DFT results

According to r2SCAN+D3(BJ), Se at the I position in MgH4O2I2 (#12) (substituted fraction x = 1/6) (remark: doubtful: it includes the strain energy of another functional's geometry) has a substitution energy of 2.24 eV. According to DFT (PBEsol), Ga3TlS4 (#97) (remark: doubtful: the gap is so narrow that the bands may be inverted) has a hole mass (harmonic mean over directions) of 0.529 m_e. According to r2SCAN meta-GGA, the CuNiZr2 (001) surface (#11) (d_slab = 5.9 Å) has a surface energy of 2.12 J/m2. At the TASK level, a thin (10-10)-oriented layer of Sn2Ca (≈12-Å-thick layer) (remark: doubtful) shows a work function of 4.26 eV. At the DFT (PBEsol) level, Mg2La4Ir5RhGa8 (I-42m) shows a density of states within about 0.4 eV of the Fermi level of 0.674 states/eV per atom and an energy of mixing from MgLa2Ir3Ga4 and MgLa2Rh3Ga4 in the P-4m2 structure of 0.634 meV/atom. At the r2SCAN meta-GGA level, Sb at the Cr position in IrCr2 (#227) (substituted fraction x = 1/16) shows a lattice constant a of 6.707 Å, a mean distance from the doped site to its 6 nearest neighbours of 2.496 Å and a change in volume per atom of 3.521 %. According to DFT-LDA, the SnVS4 (110) surface (#74) (d_slab = 9.8 Å) has a work function of 5.84 eV. At the r2SCAN+SOC level, ScPdAg (Cmcm) shows a density of states within about 0.2 eV of the Fermi level of 0.463 states/eV per atom. According to MACE-MPA-0 (machine-learned potential), Zr6BiSb2O6 (Fmmm) has a shear modulus (Hill average) of 49.02 GPa, a Young's modulus (Hill average) of 127.2 GPa, a highest zone-centre vibration of the computed cell of 506.6 cm⁻¹, an energy of mixing from Zr2BiO2 and Zr2SbO2 in the I4/mmm structure of 0.928 meV/atom, a Poisson's ratio (Hill average) of 0.298 and a longitudinal speed of sound in a polycrystal of 4.740 km/s. According to DFT (PBEsol), Ta at the Sc position in AlCu2Sc (#225) (substituted fraction x = 1/8) has a density of states within about 0.4 eV of the Fermi level of 0.331 states/eV per atom. At the HSE06 hybrid DFT level, the Al3Ni2Ru3Ti2 (110) surface (#12) (d_slab = 8.0 Å) shows a density of states within about 0.2 eV of the Fermi level of 0.382 states/eV per atom. According to TASK, an isolated sheet of CdSbI (#11) (1 layer thick) has an electron affinity of 4.44 eV. According to r2SCAN+SOC, Pb at the Al position in AlGaCu4TiSc (#123) (substituted fraction x = 1/4) has a density of states within about 0.4 eV of the Fermi level of 0.301 states/eV per atom. According to BEEF-vdW, Ga at the Nb position in monoclinic NbLaO4 (substituted fraction x = 1/4) has a net spin moment of the cell of 2 μB and a largest spin moment on one atom of 0.550 μB. At the HSE06 hybrid DFT level, Zr substituting for Ta in HfTa2Nb3N6 (P-6m2) (1 in 8) shows a substitution energy of -0.99 eV. At the r2SCAN meta-GGA level, Pb substituting for Cu in stannite Cu2ZnSiTe4 (I-42m) (1 in 8) shows a substitution energy of 1.80 eV. At the AM05 level, Nb3MoN4 (P-6m2) shows a density of states within about 0.4 eV of the Fermi level of 0.338 states/eV per atom. According to HSE06 hybrid DFT, H at the O position (site 3 of 3) in Lu2Si2O7 (#12) (substituted fraction x = 1/28) has a computed widest gap near the Fermi level of 3.642 eV, a computed gap between filled and empty levels of 2.053 eV, a net spin moment of the cell of 1 μB and a largest spin moment on one atom of 0.097 μB. Experiment gives undoped Lu2Si2O7 (C2/m) an optical gap of 7.15 eV (10 K, exciton peak in synchrotron VUV luminescence excitation). According to HSE06 hybrid DFT, ordered Sr2Mg0.5Zn0.5SbAs (#8) has an energy of formation of -1.08 eV/atom. At the DFT (PBEsol) level, Al3Sc2YN6 (#10) shows a mean distance from Sc to its 6 nearest neighbours of 2.191 Å and a mean distance from Al to its 6 nearest neighbours of 2.218 Å. At the DFT-LDA level, the HfCa2O4 (100) surface (#55) (d_slab = 14.2 Å) (remark: doubtful: it includes the strain energy of another functional's geometry) shows a surface energy of 1.58 J/m2. According to BEEF-vdW, TaPtS2Se2 (Cm) has an energy of formation of -0.58 eV/atom. According to r2SCAN+SOC, Sn at the In position in InZnAg (#156) (substituted fraction x = 1/9) has a density of states within about 0.4 eV of the Fermi level of 0.312 states/eV per atom. At the r2SCAN meta-GGA level, VMo4GeSi2 (C2/c) shows a lattice constant a of 10.84 Å, a lattice constant b of 9.696 Å and a lattice constant c of 4.838 Å.